First-principles data

When Al2MnCu (P4/mmm) is calculated with PET-OMat-S (machine-learned potential), the E_f is -0.27 eV atom⁻¹.

We ran PBEsol on Sc2AlInN4 (P2/m, monoclinic) and found that its E_f is -1.25 eV atom⁻¹.

When ordered Ga0.6Al0.4As (Cm, monoclinic) is calculated with LDA, the E_f is -0.37 eV atom⁻¹.

When CuBiOTe (P4/nmm) is calculated with PBEsol, the E_f is -0.60 eV atom⁻¹.

We ran PBE on Co2HfSi2 (I4/mmm, tetragonal) and found that its E_f is -0.74 eV atom⁻¹.

We ran MACE-MPA-0 (machine-learned potential) on HfTi2Nb3C6 (C2/m, monoclinic) and found that its E_f is -0.75 eV atom⁻¹.

When ordered W0.5Mo0.5Te2 (Cm, monoclinic) is calculated with optB88-vdW (remark: doubtful: it includes the strain energy of another functional's geometry), the E_f is -0.07 eV atom⁻¹.

When GeSi2N4 (Imma, orthorhombic) is calculated with PBE (remark: doubtful: it includes the strain energy of another functional's geometry), the E_f is -0.53 eV atom⁻¹.

When HfGeTe4 (Cmc21) is calculated with PBE (remark: doubtful: it includes the strain energy of another functional's geometry), the E_f is -0.41 eV atom⁻¹.

When ordered Ge0.75Sn0.25 (P-3m1, trigonal) is calculated with PBEsol, the E_f is 0.05 eV atom⁻¹.

We ran PBEsol on lanthanum indium oxide (R-3c, rhombohedral) and found that its E_f is -2.57 eV atom⁻¹.

We ran PBE on In3Al2GaN6 (P31m, trigonal) (remark: doubtful: it includes the strain energy of another functional's geometry) and found that its E_f is -0.39 eV atom⁻¹.

We ran r2SCAN on TaNbTiVO8 (Cm) (remark: doubtful: it includes the strain energy of another functional's geometry) and found that its E_f is -2.94 eV atom⁻¹.

When MoTaO4 (P-42_1m, tetragonal) is calculated with PBEsol (remark: doubtful: it includes the strain energy of another functional's geometry), the E_f is -2.33 eV atom⁻¹.

When VWC (Pmn2_1, orthorhombic) is calculated with PET-OMat-S (machine-learned potential), the E_f is -0.34 eV atom⁻¹.

We ran PBEsol on Ge3SnSi2N8 (Pm, monoclinic) (remark: doubtful) and found that its E_f is -0.37 eV atom⁻¹.

When YRe2GeC (Cmcm, orthorhombic) is calculated with rev-vdW-DF2, the E_f is -0.25 eV atom⁻¹.

When Cd2ZnS2Se (P3m1, trigonal) is calculated with PBE, the E_f is -0.65 eV atom⁻¹.

When InGaAsSb (Pmm2, orthorhombic) is calculated with PBE, the E_f is -0.16 eV atom⁻¹.

We ran PBE on copper indium oxide (P3m1, trigonal) and found that its E_f is -0.83 eV atom⁻¹.

When Fe3WCo2Ni2 (Cmm2) is calculated with MACE-MPA-0 (machine-learned potential), the E_f is 0.02 eV atom⁻¹.

We ran PBE+D3(BJ) on spinel cadmium indium oxide (Fd-3m, cubic) (remark: doubtful: it includes the strain energy of another functional's geometry) and found that its E_f is -1.48 eV atom⁻¹.

When PbGe2Si3C6 (P31m, trigonal) is calculated with PBEsol, the E_f is 0.31 eV atom⁻¹.

We ran LAK on SrCa2PbO (P4/mmm, tetragonal) and found that its E_f is -1.63 eV atom⁻¹.

We ran PBEsol on ordered Ta0.6Nb0.4C (C2/m, monoclinic) and found that its E_f is -0.66 eV atom⁻¹.

We ran PET-OMat-S (machine-learned potential) on a two-dimensional (2D) nanosheet of zirconium(IV) telluride (P-3m1, trigonal) (thickness 1 layer) (remark: doubtful: it includes the strain energy of another functional's geometry) and found that its E_f is -0.89 eV atom⁻¹.

When TiH2 (Fm-3m) is measured, the formation enthalpy is -144 kJ/mol (cubic, 298 K). We ran r2SCAN on fluorite-type titanium(II) hydride and found that its E_f is -0.54 eV atom⁻¹.

Measurements on La2O2S (P-3m1) find a formation enthalpy of -1724 kJ/mol (powder, average of compiled experimental values). We ran PBEsol on hexagonal lanthanum oxysulphide and found that its E_f is -3.21 eV atom⁻¹.

When ordered SrSe0.75S0.25 (Pm-3m, cubic) is calculated with PBEsol, the E_f is -2.09 eV atom⁻¹.

When MgZnSnO4 (Pmc2_1, orthorhombic) is calculated with MACE-MPA-0 (machine-learned potential), the E_f is -2.01 eV atom⁻¹.

We ran PBEsol on Ba2TiNbO6 (Fm-3m, cubic) and found that its E_f is -3.09 eV atom⁻¹.

When SnPbPBr (P2/m, monoclinic) is calculated with LDA, the E_f is -0.51 eV atom⁻¹.